Computed values

DFT-PBEsol predicts that a neutral Sb-on-Se antisite defect (SbSe) (site 1 of 4) in TlSbSe₂ (P1) (relative to the pure elements, supercell of 32 atoms) has a formation energy E_f of 1.30 eV. BLYP predicts that a substitutional Ta impurity at the Zr site (TaZr) in intermetallic ZrNbW₄ (F4̄3m) (on 1 of 4 sublattice sites) has an average DOS within approximately ±0.4 eV of the Fermi level of 0.776 states/eV per atom. DFT (LDA) gives the (100) surface of Ni2AuIn (I-4m2) (3.8 Å film) a net magnetic moment μ of 0.18 μB per atom. DFT-PBEsol predicts that intermetallic FePd₆Au₅ (Cmmm) has a bulk elastic modulus of 190 GPa. PET-MAD-S 1.6 (machine-learned potential) gives BaNiO2 (Cmcm) a V/N of 15.6 A^3/atom. Experimentally, it has a volume of 15.66 Å³/atom (diffraction). MS0 predicts that a substitutional Sc impurity at the Hf site (Sc(Hf)) (site 2 of 2) in hafnium zirconium vanadium nitride (Hf₂ZrVN₄) (R3m) (on 1 of 8 sublattice sites) has a spin polarization P close to the Fermi level of 18.46 % and a maximum local spin moment of 1.848 μ_B. vdW-DF predicts that the neutral Se vacancy (VSe) (site 2 of 3) in Sn₂Pt₂S₅Se₃ (Pm) (relative to the pure elements, supercell of 24 atoms) (remark: doubtful: it includes the strain energy of another functional's geometry) has a formation energy E_f of 1.50 eV. hybrid DFT (HSE06) gives intermetallic IrRh (R3̄m) an average DOS within approximately ±0.4 eV of the Fermi level of 0.829 states/eV per atom. PBEsol+DMFT predicts that a (101̄1)-oriented surface of manganese germanide (Mn₃Ge) (P6₃/mmc) (6.0 Å thick film) has a calculated bandgap energy of 0.00 eV. As measured, bulk Mn3Ge (phase not stated) has a band gap of 0 eV (a metal, no gap). DFT (r2SCAN) predicts that rubidium copper gold chloride (Rb₂CuAuCl₆) (I4/mmm) has a strong optical absorption onset E_onset at 10 μm⁻¹ of 0.442 eV, an index of refraction at 589 nm of 1.065, an index of refraction at 193 nm of 1.687 and an extinction coefficient k at 193 nm of 0.195. hybrid DFT (HSE06) predicts that a (101̄0)-oriented surface of intermetallic Fe₃Sn (P6₃/mmc) (4.6 Å thick film) has an average DOS within approximately ±0.2 eV of the Fermi level of 0.323 states/eV per atom, a spin polarization P close to the Fermi level of -24.59 % and a maximum local spin moment of 3.031 μ_B. DFT (r2SCAN) gives a neutral Ge vacancy in Zn2GeO4 (R-3) (42-atom cell) a net spin magnetisation per cell of 2 μ_B and a maximum local spin moment of 0.722 μ_B. hybrid DFT (HSE06) gives Sr₂Pb₄TeSe₅ (C2/m) a calculated bandgap energy of 1.52 eV. SOGGA predicts that the neutral K vacancy (Vac(K)) in K₂VFCl₄ (P4/mmm) (relative to the pure elements, supercell of 32 atoms) (remark: doubtful: it includes the strain energy of another functional's geometry) has a formation energy E_f of 3.27 eV. DFT (r2SCAN) gives a neutral Ag-on-Si antisite defect (AgSi) in strontium silver silicide (SrAg₂Si₂) (I4/mmm) (relative to the pure elements, supercell of 25 atoms) a formation energy E_f of 0.67 eV. M08-HX gives ordered CdSe₀.₅S₀.₅ (P3m1) a calculated bandgap energy of 3.91 eV. vdW-DF-cx predicts that ScInCrWO₈ (P3m1) (remark: doubtful: it includes the strain energy of another functional's geometry) has an energy of mixing ΔE_mix (reference states: ScInW₂O₈ and ScInCr₂O₈, both in space group P3̄m1) of 8.913 meV atom⁻¹. DFT-PBEsol predicts that Hf5Ru4Zn (P4/mmm) has a lowest zone-center optical phonon frequency (negative if imaginary) of 49.36 cm-1. r²SCAN+D3(BJ) gives the neutral Bi vacancy (VBi) (site 2 of 3) in barium bismuth oxide (Ba₅Bi₃O) (Fmmm) (calculated in a cell of 36 atoms) a calculated maximum gap around the Fermi energy of 0.437 eV. PET-OMat-S+D3(BJ) (machine-learned potential) gives magnesium mercury zinc selenide (Mg₂HgZnSe₄) (I4̄2m) a V/N of 25.8 A^3/atom. hybrid DFT (HSE06) predicts that a neutral B-on-Al antisite defect (BAl) (site 1 of 2) in GaAl₂B₃N₆ (Pm) (relative to the pure elements, supercell of 24 atoms) has a formation energy E_f of 0.98 eV. DFT-PBEsol gives CaFe2Si2 (Fmmm) an a-axis length of 5.489 angstrom, a lattice parameter b of 5.490 angstrom, a lattice parameter c of 9.850 angstrom, a density of 4.654 g/cm3, an average distance from each atom to its closest neighbor of 2.416 angstrom and an avg. distance from Ca to its 16 NNs of 3.087 angstrom. SevenNet-l3i5 (machine-learned potential) predicts that HfTiCr₆C₄N₄ (P1̄) has a Debye temperature from elastic constants of 494.7 K. DFT-PBEsol predicts that lead tin zinc selenide (PbSn₂ZnSe₄) (P1) has a V/N of 26.7 A^3/atom.